DFT results

Formula & Space group & System & experiment & Theory & Remark & Result \\
\hline
Ba3Hf2ZrO9 & Cmmm, No. 65 & - & - & HSE06+BSE & - & refractive index at 589 nm with excitons 2.190 \\
ordered MoTe0.5Se1.5 & C2/m, No. 12 & - & - & r2SCAN+D3(BJ) & - & volume 21.8 Å³ per atom \\
ZrMoZn4 & F-43m & +0.5% biaxial strain in the (111) plane & - & HSE06 hybrid DFT & - & density of states within about 0.2 eV of the Fermi level 0.335 states/eV per atom; energy relative to the unstrained cell 0.665 meV/atom; mean in-plane stress, positive in tension 1.373 GPa \\
Sc3Ru2Au & Cmmm, No. 65 & - & - & HSE06 hybrid DFT & doubtful: it includes the strain energy of another functional's geometry & formation energy -0.84 eV per atom \\
BeZn4STe4 & I-4 & - & - & PBEsol+D3(BJ) & - & calculated smallest direct gap 1.631 eV \\
ScZr2PdCu2Al3 & Amm2, No. 38 & - & - & SCAN+rVV10 & - & volume 16.6 Å³ per atom \\
ordered KBa0.5Sr0.5I3 & R3, No. 146 & - & - & SCAN+rVV10 & - & calculated band gap 4.63 eV \\
SrLaNO & R3m, No. 160 & - & - & mBJ & - & hole mass (harmonic mean over directions) 1.808 m_e \\
monoclinic nitrogen dioxide & - & 6 GPa & NO2 (Im-3) at ambient pressure: highest zone-centre phonon 1724 cm⁻¹ (Raman) & rVV10 & without LO-TO splitting & highest zone-center phonon 1706 cm⁻¹ \\
YHfInAl & P4mm, No. 99 & - & - & HSE06 hybrid DFT & - & lowest optical phonon at the zone centre (negative if imaginary) 85.24 cm⁻¹ \\
NbIr3 & Pm-3m, No. 221 & +2% strain applied along the [111] axis & - & PET-OMAD-S (machine-learned potential) & without LO-TO splitting & highest zone-center phonon 170 cm⁻¹ \\
delta′-niobium mononitride & P6_3/mmc, No. 194 & +0.75% strain applied along the [1-100] axis & - & r2SCAN meta-GGA & without LO-TO splitting & highest zone-center phonon 661 cm⁻¹ \\
TiSTe & P-3m1, No. 164 & (0001) in-plane biaxial strain of -4.5% & - & r2SCAN meta-GGA & - & density of states within about 0.2 eV of the Fermi level 0.468 states/eV per atom \\
ordered In0.5Al0.5As0.75Sb0.25 & Amm2, No. 38 & - & - & DFT (PBEsol) & - & elastic Debye temperature 271.4 K \\
NbPd2 & C2/m & - & - & rVV10 & - & density of states within about 0.4 eV of the Fermi level 0.645 states/eV per atom \\
CuPtSn8 & C222 & - & - & rSCAN & - & density of states within about 0.4 eV of the Fermi level 0.385 states/eV per atom \\